Within PBE+D3(BJ), TiPtSe2Te2 (space group Pm) is found to have a lattice constant a of 5.945 angstrom, a lattice parameter b of 3.733 angstrom and a cell parameter along the c axis of 6.147 angstrom.
Within PBE, a F-on-O substitution in paratellurite (TeO2) (1/16 substitution) is found to have a lattice constant a of 5.006 angstrom, a cell parameter along the c axis of 7.798 angstrom, an average nearest-neighbor distance at the doped site of 2.102 angstrom and a volumetric strain based on volume per atom of 3.389 %.
KHgAs (space group P63/mmc) was studied in r²SCAN, where its lattice constant a equals 4.562 angstrom and its cell parameter along the c axis equals 9.950 angstrom. Measurements on it find a = 4.506, c = 9.976 Å (diffraction).
Within r²SCAN, InGa3Al2P6 (space group C2) is found to have a lattice constant a of 12.38 angstrom, a lattice parameter b of 5.531 angstrom, a cell parameter along the c axis of 7.834 angstrom, a ρ of 3.681 g/cm³, a mean NN distance of 2.378 angstrom and a lattice angle β of the conventional cell of 108.5 degrees.